Formula & Space group & System & measured & Method & Remark & Atomic volume [Å³ per atom] \\
\hline
NbMoO5 & Amm2 & - & - & PBE & - & 13.8 \\
RuCo$_{7}$ & Amm2 & +2% [010] uniaxial strain & - & SevenNet-l3i5 (machine-learned potential) & - & 11.5 \\
cubic perovskite BiAlO$_{3}$ & Pm$\bar{3}$m & at 8 GPa & - & PET-MAD-S 1.6 (machine-learned potential) & - & 10.2 \\
Nb$_{2}$O$_{5}$ & Pmmn & - & Nb2O5 (C2/c): volume 11.91 Å³/atom (diffraction) & r2SCAN & - & 14.0 \\
ordered Si$_{0.25}$Ge$_{0.75}$ & P$\bar{4}$m2 & - & - & r2SCAN & - & 22.1 \\
W3MoO12 & I4mm & +0.75% biaxial strain in the (100) plane & - & PET-OMat-S (machine-learned potential) & - & 14.5 \\
CdSiN$_{2}$ & R3m & - & - & LDA & - & 11.9 \\
V$_{2}$WMoTe$_{8}$ & P$\bar{6}$m2 & - & - & rev-vdW-DF2 & - & 25.2 \\
TiGe & Fm$\bar{3}$m & - & - & RPBE & - & 18.3 \\
CoTiF$_{6}$ & Fm$\bar{3}$m & (001) in-plane biaxial strain of -3% & - & PBEsol & not the ground state & 13.6 \\
LiCaAlP2 & Pmmm & -2.25% biaxial strain in the (001) plane & - & LDA & - & 22.6 \\
3C-BaRuO$_{3}$ & - & - & BaRuO3 (R-3m): volume 13.78 Å³/atom (diffraction) & r2SCAN & - & 13.0 \\
diamond-cubic Sn & - & - & volume 34.19 Å³/atom (diffraction) & optB88-vdW & - & 37.3 \\
2H-CuGaO$_{2}$ & - & - & CuGaO2 (R-3m): volume 11.32 Å³/atom (diffraction) & r2SCAN & - & 10.9 \\
Ga$_{2}$AlPAs$_{2}$ & I$\bar{4}$m2 & (100) in-plane biaxial strain of -2.4% & - & PET-OMAD-S (machine-learned potential) & - & 21.2 \\
alpha-PbO2-type TiO$_{2}$ & - & - & TiO2 (P42/mnm): volume 10.40 Å³/atom (diffraction) & Buckingham (force field) & - & 10.0 \\
In$_{4}$GaN$_{3}$As$_{2}$ & R3m & at 5 GPa & - & MACE-MPA-0 (machine-learned potential) & - & 18.7 \\
TiSi6C7 & R3m & -1.5% uniaxial strain along [0001] & - & GFN1-xTB (tight binding) & - & 11.2 \\
AlPTe$_{4}$ & I222 & - & - & PBE+D3(BJ) & - & 30.4 \\
WTeMo$_{2}$O$_{12}$ & P4 & (100) in-plane biaxial strain of -1.5% & - & PBEsol & - & 12.9 \\
SiC & R$\bar{3}$m & - & SiC (R3m): volume 10.35 Å³/atom (diffraction) & LDA & - & 10.8 \\
In$_{3}$B$_{3}$P$_{5}$As & P3m1 & +2% [0001] uniaxial strain & - & MACE-MPA-0 (machine-learned potential) & - & 18.9 \\
Sn$_{2}$Ge$_{3}$Se$_{3}$Te$_{2}$ & R3m & +1.2% [010] uniaxial strain & - & PET-OMAD-S (machine-learned potential) & - & 25.4 \\
Mn2AsBr & R3m & - & - & LDA & - & 19.8 \\
ordered Cd$_{0.5}$Zn$_{0.5}$Te & P3m1 & - & - & PBEsol & - & 31.1 \\
ZrHfCN & Cm & (010) in-plane biaxial strain of +3% & - & revPBE & - & 13.1 \\
LaPbAlNbO$_{6}$ & F$\bar{4}$3m & (111) in-plane biaxial strain of +2% & - & PET-OMat-S (machine-learned potential) & - & 12.6 \\
NbWSe$_{4}$ & P$\bar{6}$m2 & - & - & rVV10 & - & 22.1 \\
CaSrSn$_{2}$Se$_{6}$ & P4/mmm & - & - & PBEsol & - & 28.6 \\
ordered W$_{0.5}$Mo$_{0.5}$N & P6$_{3}$/mmc & +1% [1$\bar{1}$00] uniaxial strain & - & LDA & - & 9.8 \\
Sr$_{2}$PdO$_{3}$ & Immm & +2% [001] uniaxial strain & unstrained Sr2PdO3 (Immm): volume 15.05 Å³/atom (diffraction) & r2SCAN & - & 15.3 \\
ordered AlP$_{0.5}$Sb$_{0.5}$ & R3m & at 2 GPa & - & r2SCAN & - & 24.1 \\